[DFT-PBEsol] CrAu3 (Pm-3m): volume = 16.5 Å³/atom
[DFT-r2SCAN] RuPtAgAl3 (#38): volume = 14.8 Å³/atom
[rVV10] CrCu3 (#221) (remark: not the ground state): volume = 13.0 Å³/atom
[DFT-PBEsol] ZrAl3-type Pd3In (#139), +2% [001] uniaxial strain: volume = 15.7 Å³/atom
[r2SCAN+rVV10+SOC] InGa3P3Sb (#156), 3 GPa: volume = 22.5 Å³/atom
[HSE06+D3(BJ)] ordered In2Se2.5S0.5 (#8), +2.4% [010] uniaxial strain: volume = 24.4 Å³/atom
[DFT-r2SCAN] Mg3Ga (#221): volume = 20.1 Å³/atom
[PET-OMat-S+D3(BJ) (machine-learned potential)] antimony(III) selenide (#164): volume = 26.9 Å³/atom [expt.: Sb2Se3 (Pnma): volume = 26.92 Å³/atom (diffraction)]
[r2SCAN-L] Cr3Al (#223): volume = 11.8 Å³/atom
[rSCAN] dititanium carbide (#162): volume = 13.0 Å³/atom
[BEEF-vdW] vanadium dioxide(R), +2% [110] uniaxial strain: volume = 10.2 Å³/atom [expt.: unstrained VO2 (P42/mnm): volume = 9.77 Å³/atom (diffraction)]
[DFT-r2SCAN] BaSr2In4O9 (#155): volume = 14.9 Å³/atom
[DFT-HSE06] LaRhPb3 (I4mm): volume = 27.3 Å³/atom
[SevenNet-0 (machine-learned potential)] BaSbAs (#11): volume = 33.3 Å³/atom
[DFT-PBEsol] In2BP3 (#119): volume = 20.1 Å³/atom
[SCAN+rVV10] SnWMoS6 (#8): volume = 19.7 Å³/atom
[MACE-MPA-0 (machine-learned potential)] luzonite Cu3AsS4, +1% [100] uniaxial strain: volume = 18.6 Å³/atom [expt.: unstrained Cu3AsS4 (Pmn21): volume = 18.37 Å³/atom (diffraction)]
[DFT-r2SCAN] AgCu2 (#139): volume = 13.4 Å³/atom
[DFT-PBEsol] diniobium nitride (#58): volume = 13.2 Å³/atom
[r2SCAN+rVV10] Pb2Hg2Se3Te (#156): volume = 34.6 Å³/atom
[DFT-r2SCAN] Sr2AuZn (#38): volume = 30.3 Å³/atom
[DFT-r2SCAN] Ta4Pd5Pt (Cmmm): volume = 15.9 Å³/atom
[PET-OMat-S (machine-learned potential)] CoPd7 (Fm-3m): volume = 14.9 Å³/atom
[DFT-PBEsol] orthorhombic Ag3Sn, biaxially strained by -2% in the (001) plane: volume = 17.9 Å³/atom [expt.: unstrained Ag3Sn (Pmmn): volume = 18.49 Å³/atom (diffraction)]